{"formula": "Ag₃CaMg₂", "sg": "P4/mmm", "xc": "HSE06", "remark": "without LO-TO splitting", "top zone-centre optical mode [1/cm]": 207}
{"formula": "Ge₂InScSe₅", "sg": "P3m1", "case": "using the ScGe₂BiSe₅ cell parameters", "xc": "rVV10", "remark": "without LO-TO splitting", "top zone-centre optical mode [1/cm]": 250}
{"formula": "B2 CuPd", "case": "pressure: 4 GPa", "xc": "PBEsol", "remark": "without LO-TO splitting", "top zone-centre optical mode [1/cm]": 233}
{"formula": "ZrNb2CN2", "sg": "I4/mmm", "xc": "MACE-MPA-0 (machine-learned potential)", "remark": "without LO-TO splitting", "top zone-centre optical mode [1/cm]": 544}
{"formula": "chalcopyrite CuGaS₂", "case": "-3% [110] uniaxial strain", "measured": "unstrained CuGaS2 (chalcopyrite, I-42d): highest zone-centre phonon = 372 cm⁻¹ (Raman spectroscopy)", "xc": "HSE06", "remark": "without LO-TO splitting", "top zone-centre optical mode [1/cm]": 372}
{"formula": "Co₃Ni", "sg": "Pm3̄m", "case": "pressure: 1.5 GPa", "xc": "PET-OMat-S (machine-learned potential)", "remark": "without LO-TO splitting", "top zone-centre optical mode [1/cm]": 257}
{"formula": "HfS₃Se₅Zr₃", "sg": "P3m1", "xc": "r2SCAN+D3(BJ)", "remark": "without LO-TO splitting", "top zone-centre optical mode [1/cm]": 327}
{"formula": "SeZn", "sg": "R3m", "measured": "SeZn (zinc blende, F-43m): highest zone-centre phonon = 205 cm⁻¹ (powder, 300 K, Raman scattering)", "xc": "r2SCAN", "remark": "without LO-TO splitting", "top zone-centre optical mode [1/cm]": 228}
{"formula": "α-PbO2-type GeO2", "sg": "Pbcn", "case": "+1.5% biaxial strain in the (001) plane, other dimensions held", "measured": "unstrained GeO2 (rutile, P42/mnm): highest zone-centre phonon = 870 cm⁻¹ (B2g Raman)", "xc": "PBEsol", "remark": "without LO-TO splitting", "top zone-centre optical mode [1/cm]": 745}
{"formula": "CrZnAl2", "sg": "I-4m2", "case": "on the lattice of WZnAl2", "xc": "HSE06", "remark": "without LO-TO splitting", "top zone-centre optical mode [1/cm]": 324}
{"formula": "CaGaLaPd", "sg": "F4̄3m", "xc": "PBEsol", "remark": "without LO-TO splitting", "top zone-centre optical mode [1/cm]": 179}
{"formula": "B2 AuMg", "sg": "Pm3̄m", "case": "biaxially strained by +0.75% in the (001) plane", "xc": "PBEsol", "remark": "without LO-TO splitting", "top zone-centre optical mode [1/cm]": 205}